Ta2Si (I4/mcm), (101) surface, 7.7 Å film | DFT-PBE | work function: 4.15 eV
TaSnSe4 (P2/m), ultrathin sheet, 2-layer | PBE+D3(BJ) | work function: 5.29 eV
Ta2NbC3(10-10) (P-3m1), 5.4 Å thick | DFT-PBE | work function: 3.97 eV
TiGaCl6, neutral chlorine-on-gallium antisite defect in a sheet, supercell of 32 atoms | DFT-r2SCAN (remark: doubtful: the cell isn't fully relaxed) | work function: 5.78 eV
Si2CGe(11-20) (P3m1), 5.2 Å thick | DFT-PBE | work function: 4.60 eV
ordered CrAs0.5Sb0.5(11-20) (P-6m2), 7.6 Å thick | DFT-PBE | work function: 4.64 eV
Ta3VSe8 (C2/m), sheet, 2 layers | DFT (LDA) | work function: 5.27 eV
ordered W0.5Mo0.5(001) (Pmmm), 4.4 Å thick | DFT-PBEsol | work function: 4.58 eV
Ta2NbSi6, (001) film, about 13 Å thick ({0001} on the underlying hexagonal axes), with Mo for the outermost Ta | WC | work function: 4.46 eV
Ti2CuAl (Pmmm), (110) surface, 6.9 Å film | DFT-PBEsol | work function: 4.37 eV
fcc Pd(110), 21.9 Å thick | vdW-DF-C09 | work function: 4.87 eV [experimental value: work function 5.2 eV ((110) face)]
CoNiSi(100) (Pmn21), 5.5 Å thick | DFT-PBE | work function: 4.87 eV
LaSbTe (P4/nmm), (100) surface, 6.5 Å film | DFT-PBEsol | work function: 4.30 eV
LaIn3(111) (Pm-3m), 5.4 Å thick | PBEsol+D3(BJ) | work function: 3.42 eV
NbWTe4, ultrathin sheet | DFT-r2SCAN | work function: 5.04 eV
NbPS(001) (Immm), 12.0 Å thick | DFT-PBE | work function: 5.11 eV
ReSTe(001) (F-43m), 15.3 Å thick | DFT-PBE | work function: 4.72 eV
PtNiGeSi(100) (Pmn21), 5.4 Å thick | WC | work function: 4.56 eV
ordered NbAs1.5P0.5(010) (Cm), 10.0 Å thick | r2SCAN+D3(BJ) | work function: 4.49 eV
L10 AuAg(110) (P4/mmm), 6.2 Å thick | DFT-PBEsol | work function: 4.56 eV
Ca2N (R-3m), (11-20) surface, 5.4 Å film | PBE+D3(BJ) | work function: 2.41 eV [experimental value: Ca2N (R-3m): work function 2.6 eV (plane perpendicular to the anionic electron layer)]
Lu (P63/mmc), (0001) surface, 13.4 Å film | DFT-PBEsol | work function: 3.41 eV [experimental value: Lu (P63/mmc): work function 3.3 eV (experimental value quoted from Michaelson's 1977 compilation)]
HfPt3S3Te5, ultrathin sheet | WC (remark: doubtful) | work function: 4.42 eV
VO2(R), (100) slab, 6.8 Å thick | DFT-PBEsol | work function: 5.67 eV [experimental value: VO2 (P21/c): work function 4.81 eV]